DFT results

## C₁₄H₁₄N₄O₆ in P-1, under an applied pressure of 0.5 GPa
r²SCAN+D3(BJ) results
atomic volume: 8.4 A^3/atom
expt.: C14H14N4O6 (P-1) at ambient pressure: volume 9.58 Å³/atom (150 K, diffraction)

## Zr₃NiGe₂Si₂ in Pmm2
PBEsol results
atomic volume: 16.8 A^3/atom

## Cu₂HgSiS₂Se₂ in Fmm2
PET-OMat-S+D3(BJ) (machine-learned potential) results
atomic volume: 20.5 A^3/atom

## ruthenium platinum nickel silicide Ru₂PtNiSi₄ in Amm2
PET-OMat-S (machine-learned potential) results
atomic volume: 13.3 A^3/atom

## W3GaC2 in P63/mmc, -0.8% biaxial strain in the (0001) plane
r2SCAN results
atomic volume: 12.3 A^3/atom

## bismuth iridate pyrochlore
PET-OMAD-S (machine-learned potential) results
atomic volume: 12.4 A^3/atom

## Pb₅Hg₂Se₂Te₅ in R3m
PBEsol results
atomic volume: 30.1 A^3/atom

## magnesium aluminum tantalum oxide Mg₂AlTaO₆ in R3
HSE06 results
atomic volume: 10.0 A^3/atom

## hafnium iron nickel silicide HfFeNiSi₂ in I-4m2
PET-OMat-S (machine-learned potential) results
atomic volume: 13.5 A^3/atom

## Al₇P₂AsSb₄ in R3m
PBEsol results
atomic volume: 25.7 A^3/atom

## MgCdY6Si4 in P4/mmm
MACE-MPA-0 (machine-learned potential) results
atomic volume: 23.4 A^3/atom

## Co2Ag3Cu3 in Amm2
PBEsol results
atomic volume: 13.2 A^3/atom

## magnesium tantalum oxide Mg₂TaO₃ in P-3m1
r2SCAN results
atomic volume: 9.7 A^3/atom

## intermetallic FeZn in P4/mmm
MS-PBEl results
atomic volume: 12.4 A^3/atom

## MgAl₂GeO₆ in P-3m1, (0001) plane strained biaxially by -2.4%
HSE06+D3 results
atomic volume: 10.2 A^3/atom

## HfV₂SiC₄ in P3m1, under an applied pressure of 16 GPa
PET-OMAD-S (machine-learned potential) results
atomic volume: 11.0 A^3/atom